Calculated properties

formula & symmetry & system & functional & remark & result & expt. \\
\hline
La$_2$AlGe$_2$ & P4/mbm & neutral $\mathrm{Al_{Ge}}$ defect, relative to the pure elements, supercell of 30 atoms & HSE & doubtful: it includes the strain energy of another functional's geometry & defect formation energy 0.54 eV & - \\
ordered LiBa$_{0.5}$Sr$_{0.5}$Sb & P$\bar{3}$m1 & neutral $\mathrm{Sr_{Li}}$ defect, 24-atom simulation cell & r²SCAN & - & mean outward shift of the defect site's first shell of neighbours 0.152 Å; largest shift of a host atom 0.531 Å & - \\
GeAs$_2$Te$_4$ & R$\bar{3}$m & two-dimensional crystal, 1 layer thick & HSE & - & calculated smallest direct gap 0.836 eV; hole mass (harmonic mean over directions) 0.242 m_e & - \\
Ru$_3$CuAl$_8$(010) slab & Immm & 8.3 Å slab & r²SCAN+SOC & - & density of states within about 0.2 eV of the Fermi level 0.271 states/eV per atom & - \\
scandium bromide (ScBr$_3$) & - & $\mathrm{Se_{Br}}$ defect in a sheet, doped with 16.7% selenium & sX-LDA & - & electron affinity 5.97 eV & - \\
Ba$_2$Cu$_3$VS$_6$ & C2/c & $\mathrm{P_{S}}$ defect (4-fold site), site fraction 1/12 & HSE & doubtful: it includes the strain energy of another functional's geometry & substitution energy 1.69 eV & - \\
MgMnAu$_2$(110) slab & P4/mmm & 6.8 Å slab & PBEsol+DMFT & - & calculated band gap 0.00 eV & - \\
CdAg5Al10 & Imm2 & middle pair & SCAN+rVV10 & doubtful: it includes the strain energy of another functional's geometry & interaction energy of the pair (negative for attraction) -0.050 eV & - \\
CaPd$_2$NiGa$_4$(10$\bar{1}$0) slab & R$\bar{3}$m & 6.0 Å slab & r²SCAN & - & surface energy 1.23 J/m² & - \\
CsCO$_3$(11$\bar{2}$0) slab & R$\bar{3}$c & 11.9 Å slab & GGA-PBEsol & - & work function 6.13 eV & - \\
ordered Hf$_{1.5}$Zr$_{0.5}$BiP(11$\bar{2}$0) slab & P3m1 & 9.5 Å slab & r²SCAN & - & work function 4.13 eV & - \\
ordered Zn$_{0.125}$Cd$_{0.125}$Hg$_{0.75}$S$_{0.5}$Te$_{0.25}$Se$_{0.25}$ & Cm & - & r²SCAN & - & density 7.068 g/cm³; mean distance to the nearest neighbour 2.549 Å; lattice constant a 14.84 Å; lattice constant b 8.606 Å; lattice constant c 8.661 Å; β of the conventional cell 125.2 ° & - \\
anti-CdI2-type tantalum hemicarbide & - & $\mathrm{Ni_{Ta}}$ defect, site fraction 1/18 & HSE & - & density of states within about 0.4 eV of the Fermi level 0.224 states/eV per atom & - \\
ZrPtSSe$_3$ & - & $\mathrm{In_{Zr}}$ defect in a sheet, site fraction 1/6 & HSE & doubtful & work function 5.94 eV & - \\
Ir$_3$Sn$_4$(10$\bar{1}$1) slab & R$\bar{3}$m & 7.1 Å slab & optPBE-vdW & doubtful: it includes the strain energy of another functional's geometry & surface energy 0.98 J/m² & - \\
ZnSn4 & Ccce & (001) surface, 9.8 Å film & GGA-PBEsol & - & calculated band gap 0.00 eV & - \\
Rh$_2$Cu$_5$ & C2/c & - & GGA-PBEsol & - & energy of formation 0.08 eV per atom & - \\
CsAgTeCl$_6$(11$\bar{2}$0) slab & P312 & 6.9 Å slab & r²SCAN & - & ionization potential 6.67 eV & - \\
Rh$_4$PtAl$_5$(110) slab & P4/mmm & 6.2 Å slab & HISS & - & density of states within about 0.2 eV of the Fermi level 0.250 states/eV per atom & - \\
Ti$_3$Co$_2$Al$_3$ & P$\bar{6}$2m & - & HSE & doubtful: it includes the strain energy of another functional's geometry & energy of formation -0.38 eV per atom & - \\
YPtPdIn & - & thin (110)-oriented layer, ≈12 Å thick, In → Al substitution at the outermost In sites & r²SCAN & doubtful & density of states within about 0.2 eV of the Fermi level 0.558 states/eV per atom & - \\
Rh$_4$CuZnGa$_2$ & P4/mmm & $\mathrm{Sn_{Ga}}$ defect (site 2 of 2), site fraction 1/8 & r²SCAN & - & lattice constant a 4.229 Å; lattice constant c 5.991 Å; mean distance from the doped site to its 8 nearest neighbours 2.639 Å; change in volume per atom 1.474 % & - \\
CdCl2-type cobalt chloride & - & - & rev-vdW-DF2 & - & volume 19.9 Å³ per atom & volume = 21.09 Å³/atom (diffraction) \\
Mg4Ag3In & P4/mmm & Cd substituting for In, 1 in 4 & r²SCAN+SOC & doubtful: it includes the strain energy of another functional's geometry & substitution energy -0.04 eV & - \\
V$_2$GeO$_6$(100) slab & C2/m & 13.8 Å slab & r²SCAN & - & surface energy 0.52 J/m² & - \\
ordered GaSe$_{0.5}$S$_{0.5}$ & Pmn2$_1$ & two-dimensional crystal, 1 layer thick & HSE06+D3 & - & mean distance to the nearest neighbour 2.364 Å; height between the outermost atoms 4.855 Å; lattice constant a 3.671 Å; lattice constant b 6.353 Å & - \\
copper zinc silicon sulfide (Cu$_2$ZnSiS$_4$) & Pmn2$_1$ & $\mathrm{Sb_{Si}}$ defect, site fraction 1/4 & HSE & - & substitution energy 2.86 eV & - \\
Y$_2$PtIn(110) slab & P4/mmm & 12.5 Å slab & r²SCAN & - & calculated band gap 0.00 eV & - \\
Mg$_4$Pd$_3$Au(11$\bar{2}$0) slab & R$\bar{3}$m & 9.0 Å slab & GGA-PBEsol & - & density of states within about 0.2 eV of the Fermi level 0.367 states/eV per atom & - \\
Co$_5$Ni$_2$Al$_5$ & C2 & - & GGA-PBEsol & - & lattice constant a 7.756 Å; lattice constant b 4.478 Å; lattice constant c 8.500 Å & - \\
ordered In$_{0.25}$Al$_{0.75}$P$_{0.5}$As$_{0.5}$ & P3m1 & $\mathrm{Te_{P}}$ defect (next to 1 Al and 3 In), site fraction 1/18 & GGA-PBEsol & - & substitution energy 1.30 eV & - \\
ScPd$_6$Ga$_2$ & C2/m & - & GGA-PBEsol & - & volume 15.0 Å³ per atom & - \\